Calculated properties

Within MEAM (force field), hcp copper (biaxial ε_∥ = -1.6%, (0001) plane) is found to have a wavenumber of the lowest-lying optical phonon at the Brillouin zone centre (negative if imaginary) of 104.3 cm^-1.

Within GGA-PBE, a sheet of CdF2 (+3.2% uniaxial strain along a shortest lattice vector) is found to have an E_vac − E_CBM of 4.91 eV.

Within GGA-PBE, trigonal ordered Mg0.5Cd0.5S (P3m1) (+4.5% [11-20] uniaxial strain) is found to have an avg. transverse strain ε_T of -1.636 %.

orthorhombic ordered MgSe0.25Te0.75 (Pmm2) was studied in r2SCAN+D3(BJ), where its Θ_D (elastic) equals 209.9 K.

Measurements on NaNO3 (R-3c) find a highest zone-centre phonon of 1384 cm⁻¹ (powder, film, micro-Raman). Within GGA-PBE, nitratine (sodium nitrate) (remark: without LO-TO splitting) is found to have a highest phonon wavenumber at q = 0 (without LO–TO splitting) of 1369 cm^-1.

A sheet of In3GaTe2Se2 was studied in PBE+D3, where its electron effective mass m* equals 0.19 m0.

In the lab, SiS2 (bulk chain structure of edge-sharing tetrahedra, Ibam) shows a highest zone-centre phonon of 630 cm⁻¹ (Raman). tetragonal silicon disulfide was studied in r²SCAN (remark: without LO-TO splitting), where its highest phonon wavenumber at q = 0 (without LO–TO splitting) equals 546 cm^-1.

Zn3S2Se (P3m1) was studied in DFT-LDA, where its directionally averaged hole effective mass (harmonic mean) equals 0.289 m0.

Within GGA-PBEsol, hexagonal ordered Si0.5Ge0.5 (P63/mmc) is found to have a heat of formation of 0.28 eV/atom.

Within r²SCAN, tetragonal Cs1 F6 Sc1 Tl2 (I4/m) is found to have a theoretical E_g^dir of 4.613 eV.

monoclinic As8 In3 V3 (Pm) was studied in DFT-LDA, where its theoretical VBM–CBM gap equals 0.00 eV.

monoclinic Ge1 O8 Si2 Sn1 (C2) was studied in SevenNet-0 (machine-learned potential), where its B_0 equals 18 GPa.

tetragonal Na2 Nb1 O6 Ta1 (P4/m) was studied in GGA-PBE (remark: doubtful), where its directionally averaged hole effective mass (harmonic mean) equals 1.768 m0.

trigonal C2 Si1 Ti1 (P3m1) was studied in GGA-PBE, where its wavenumber of the lowest-lying optical phonon at the Brillouin zone centre (negative if imaginary) equals 95.02 cm^-1, its relative permittivity ε_r (electronic contribution, averaged over directions) equals 12.59 and its isotropically averaged refractive index n(λ → ∞) equals 3.548.

Within GGA-PBE, monoclinic ordered Hf0.75Zr0.25N (C2/m) is found to have a shortest bond length from N to its first coordination sphere of 2.245 angstrom and a distance from N to its farthest first-shell neighbor of 2.319 angstrom.

Within GGA-PBEsol, rhombohedral Bi (R-3m) (remark: doubtful) is found to have a DOS near E_F (about ±0.4 eV) of 0.196 states/eV per atom.

Within GGA-PBE, orthorhombic Ag1 Au7 (Pmmm) is found to have a theoretical VBM–CBM gap of 0.00 eV.

monoclinic Bi1 Li2 S4 Sc1 (C2/m) was studied in GGA-PBEsol, where its ⟨d_NN⟩ (Sc site, 6-fold coordination) equals 2.601 angstrom.

A freestanding sheet of chromium sulfide bromide (CrSBr) (in-plane uniaxial ε = +1.2%, ⊥ shortest lattice translation) was studied in r²SCAN, where its largest atomic spin magnetic moment equals 3.067 μB, its strain-induced change in total energy equals 1.297 meV per atom and its 2D uniaxial stress σ (positive in tension) equals 1.273 N/m.

hexagonal barium selenide (BaSe) (P63/mmc) (at 0.5 GPa, starting from the wurtzite structure) was studied in GGA-PBEsol (remark: doubtful: it includes the strain energy of another functional's geometry), where its enthalpy relative to the rock-salt phase equals 163.0 meV per atom.

Within DFT-LDA, orthorhombic Ag3 Al2 Cu3 (Pmm2) is found to have a crystal density of 8.571 g/cc, a mean distance to the closest neighbouring atom of 2.608 angstrom, a length of lattice vector a of 4.338 angstrom, a unit cell dimension b of 5.423 angstrom, a c of 4.679 angstrom and a ⟨d_NN⟩ (Al site, 12-fold coordination) of 2.688 angstrom.

tetragonal BaO2 (I4/mmm) was studied in GGA-PBEsol, where its directionally averaged hole effective mass (harmonic mean) equals 3.052 m0.

Within GGA-PBEsol, orthorhombic ordered Mg0.5Zn0.5O (Pmn21) (at 5 gigapascals) is found to have a static dielectric constant ε_0 of 7.1.

When ZnSe (P63mc) is measured, the band gap is 2.8 eV (wurtzite, 0 K, direct). wurtzite zinc selenide was studied in GGA-PBE, where its theoretical E_g^dir equals 1.167 eV.